SrCuSi in P4/nmm, #129, at the lattice parameters of SrIrSi | TPSS | computed energy band gap 0.00 eV
D03-ordered triiron aluminide, +1.2% biaxial strain parallel to (111) | PET-OMat-S (machine-learned potential) (remark: without LO-TO splitting) | highest phonon wavenumber at q = 0 (without LO–TO splitting) 354 1/cm
Gd3InO in P-4m2, #115 | r2SCAN | S-wave velocity of the polycrystalline material 2.257 km/s | θ_D from elastic constants 264.4 K
Cu2InGaS4 in I-4, #82 | PBEsol | cell volume per atom 19.5 Å3/atom
KCa2InCl6 in R3, #146 | HSE06+BSE | E_b^exc of the direct-exciton ground state 0.770 eV | lowest optically allowed excitonic transition energy 3.934 eV | BSE refractive index at 589 nm 1.970
NiAlF6 in C2/m, #12 | r²SCAN+rVV10 (remark: doubtful: two programs disagree under rVV10) | unit-cell edge length b 8.278 Å
Mg4RhNi in P4/mmm, #123 | PBEsol | polycrystalline shear modulus in the Voigt-Reuss-Hill approximation 43.18 GPa | Young's modulus E in the Hill approximation 106.2 GPa | C11 130.7 GPa | C12 53.96 GPa | C13 48.35 GPa | C33 66.50 GPa
In2GaAlP3Sb in Cm, #8 | HSE06 | smallest first-neighbour distance of aluminum 2.408 Å | longest center-to-vertex distance in the Al coordination polyhedron 2.606 Å
MgCdZn2S3Se in Cm, #8 | PBEsol | computed energy band gap 1.69 eV
ordered Sn0.25Si0.75 in Imm2, #44, +0.8% uniaxial strain parallel to [001] | r²SCAN+rVV10 | cell volume per atom 23.3 Å3/atom
CrNi4 in I4/m, #87 | rVV10 | electronic density of states near the Fermi level (within about 0.4 eV) 1.379 states/eV per atom
ZnY2F8 in C2/m, #12 | HSE06 | E_f -3.81 eV atom⁻¹
InBrI2 in Cm, #8 | LDA | cell volume per atom 38.2 Å3/atom
Li2BaSiS4 in I-42m, #121 | PET-MAD-S 1.6 (machine-learned potential) | lowest zone-centre optic mode frequency (negative when imaginary) 96.70 1/cm
Ti3VMo2Ru2N4 in C2, #5 | r2SCAN | average nearest-neighbor distance around Ti (CN = 3) 2.077 Å | average nearest-neighbor distance around V (CN = 3) 2.008 Å
wurtzite aluminium antimonide, -0.75% biaxial strain parallel to (0001) | DD-PBE0 | computed lowest direct band-gap energy E_dir 1.516 eV; vs experiment: unstrained AlSb (zincblende, F-43m): smallest direct gap = 2.22 eV
Ge2BO3Br in P321, #150 | HSE06 | computed energy band gap 3.90 eV
BaYTe2F in P4/mmm | AM05 | hole eff. mass (directional harmonic avg.) 0.358 m₀
CdBe3S3Se in Pmm2, #25, +3% uniaxial strain parallel to [100] | HSE06 | a 3.720 Å | unit-cell edge length b 3.610 Å | unit cell dimension c 10.52 Å | density 3.698 g/cc | average nearest-neighbor distance 2.201 Å | smallest first-neighbour distance of cadmium 2.505 Å
tetragonal AISe, +1% biaxial strain parallel to (110) | PBEsol | cell volume per atom 27.5 Å3/atom; vs experiment: unstrained AgInSe2 (I-42d): volume = 27.27 Å³/atom (diffraction)
Ti3NbAl2N2 in P3m1, #156 | r2SCAN | density 4.965 g/cc | average nearest-neighbor distance 2.274 Å | a 2.988 Å | unit cell dimension c 13.78 Å | mean Nb-site bond distance (CN = 3) 2.189 Å
Mg6S2Te3Se in Cm, #8 | LDA (remark: doubtful: it includes the strain energy of another functional's geometry) | E_f -1.03 eV atom⁻¹
Zn3HgSe4 in P-43m | BEEF-vdW | cell volume per atom 25.9 Å3/atom
BaCdGa3 in I-4m2, #119 | HSE06 | electronic density of states near the Fermi level (within about 0.2 eV) 0.276 states/eV per atom
ZrTi2AgN in P4/mmm | PBEsol | C33 345.4 GPa | C44 68.58 GPa | Poisson's ratio (Hill) 0.282 | longitudinal sound speed in the polycrystalline material 6.503 km/s | S-wave velocity of the polycrystalline material 3.583 km/s | θ_D from elastic constants 482.1 K
KRbIn2As2O in Cm, +0.75% shear strain between [010] and [100] | PBEsol | strain energy 0.086 meV atom⁻¹ | shear stress τ 0.140 GPa
TaVGa2 in Amm2, #38, +1.6% biaxial strain parallel to (001) | r2SCAN | lowest zone-centre optic mode frequency (negative when imaginary) 73.36 1/cm
Ru2Ga3 in I4/mmm, #139, under uniaxial strain of +1.5% in the [100] direction, other dimensions fixed | r2SCAN | electronic density of states near the Fermi level (within about 0.2 eV) 0.348 states/eV per atom | strain energy 3.018 meV atom⁻¹ | uniaxial normal stress (compression negative) 4.520 GPa
RbTlIn2Cl4 in P2/m, #10, +2.4% biaxial strain parallel to (010) | LDA | cell volume per atom 31.1 Å3/atom
LuAuSSe in R-3m, #166 | PET-OMAD-S (machine-learned potential) | E_f -0.94 eV atom⁻¹
Al4ZrTiO10 in Amm2, #38 | HSE06 | computed energy band gap 5.00 eV
CdAlInO4 in Imma | LDA | E_f -2.16 eV atom⁻¹